Calculated properties

ordered Hf0.25Zr0.25Ti0.5S2 (C2/m, #12) was studied in LDA, where its calculated smallest direct gap equals 0.217 eV.

the Cs4ZnAs2(11-20) surface (R-3m, #166) (thickness t = 12.3 Å) was studied in HISS+SOC, where its calculated smallest direct gap equals 1.068 eV.

Within HSEsol, the Na4SnSe4(101) surface (P-42_1c, #114) (thickness t = 10.8 Å) is found to have a calculated smallest direct gap of 2.630 eV.

the SrPb4Se5(010) surface (Immm, #71) (thickness t = 6.1 Å) was studied in HSEsol, where its calculated smallest direct gap equals 1.758 eV.

Within HSE06, the (11-20) surface of RbKAg2Te2 (P-3m1) (11.8 Å film) is found to have a calculated smallest direct gap of 2.019 eV.

the YMoN3(100) surface (Ama2, #40) (thickness t = 5.6 Å) was studied in PBEsol, where its calculated smallest direct gap equals 1.329 eV.

The (100) surface of MgAg2GeSe4 (I-4) (14.8 Å film) was studied in r2SCAN, where its calculated smallest direct gap equals 1.333 eV.

Within r2SCAN, the SrCaZnAs2(100) surface (Cmc2_1, #36) (thickness t = 8.5 Å) is found to have a calculated smallest direct gap of 0.943 eV.

Within HSE06, the (100) surface of CaPtH4 (Immm) (9.6 Å film) is found to have a calculated smallest direct gap of 2.353 eV.

ordered Mg0.4Cd0.6S0.8Te0.2 (R3m, #160) was studied in HSE06, where its calculated smallest direct gap equals 1.248 eV.

The (100) surface of Fr4OCl2 (I4/mmm) (5.8 Å film) was studied in r2SCAN, where its calculated smallest direct gap equals 1.290 eV.

Within HISS, HfPtSe3Te (Cm, #8) (remark: doubtful) is found to have a calculated smallest direct gap of 0.737 eV.

MgCdZnTe3 (Imm2, #44) was studied in HSEsol+SOC, where its calculated smallest direct gap equals 1.736 eV and its harmonic mean of the directional hole effective masses equals 0.276 m0.

The (100) surface of ZnTe (P42/mnm) (14.8 Å film) was studied in HSE06, where its calculated smallest direct gap equals 2.491 eV. In the lab, bulk ZnTe (F-43m) shows a band gap of 2.26 eV.

SnB2O3F2 (P31m, #157) was studied in mBEEF, where its calculated smallest direct gap equals 5.255 eV.

A (100)-oriented slab of Na2Tl3Br5 (ca. 13 Å thick, in the ordered crystal's own setting, outermost Tl sites occupied by Cs) was studied in HSE12+SOC, where its calculated smallest direct gap equals 4.044 eV.

Within r2SCAN+D4, a sheet of GaAlSe3 (C2/m) (1 layer) is found to have a calculated smallest direct gap of 2.188 eV.

An ultrathin sheet of NaCN4H3O (Pmma, #51) (2 layers thick) was studied in r2SCAN+D3(BJ), where its calculated smallest direct gap equals 5.003 eV.

the SrS2(010) surface (C2/c, #15) (thickness t = 11.2 Å) was studied in r2SCAN, where its calculated smallest direct gap equals 1.597 eV.

Within HSE06, BeHg5Te6 (Cm) is found to have a calculated smallest direct gap of 0.453 eV.

Within HSE06, Zn3S2Te (Imm2, #44) is found to have a calculated smallest direct gap of 2.121 eV.

the Ba2InO3F(100) surface (P4/nmm, #129) (thickness t = 8.3 Å) was studied in sX-LDA, where its calculated smallest direct gap equals 2.885 eV.

LaAg3Sb2 (P-3m1, #164) was studied in HSE06, where its calculated smallest direct gap equals 0.776 eV.

KCNSe (Pbcm) was studied in PBEsol, where its calculated smallest direct gap equals 3.648 eV.

ordered Cs0.5Rb0.5BrF (I4mm, #107) was studied in r2SCAN, where its calculated smallest direct gap equals 2.810 eV.

Within PBEsol, the (100) surface of Hg3Zn2Te5 (Imm2) (6.7 Å film) is found to have a calculated smallest direct gap of 1.099 eV.

Within HISS+SOC, the ordered In0.8Ga0.2P0.8Sb0.2(010) surface (Imm2, #44) (thickness t = 8.4 Å) is found to have a calculated smallest direct gap of 1.390 eV.

the Pb3Sn2SeTe4(100) surface (Imm2, #44) (thickness t = 8.9 Å) was studied in HSE06, where its calculated smallest direct gap equals 0.980 eV.

Within HSE06, the (010) surface of Ba2CaAg2S4 (C2/m) (8.1 Å film) is found to have a calculated smallest direct gap of 1.896 eV.

Within HSE03, an ultrathin sheet of SiAsS (P-1, #2) (4 layers thick) (remark: doubtful: the cell may not be fully relaxed) is found to have a calculated smallest direct gap of 2.453 eV.

K2LaO6At (Fm-3m, #225) was studied in HSE06, where its calculated smallest direct gap equals 2.681 eV.

the ordered Mg0.5Hg0.25Zn0.25Se(100) surface (I-42m, #121) (thickness t = 8.9 Å) was studied in HSE06, where its calculated smallest direct gap equals 1.926 eV.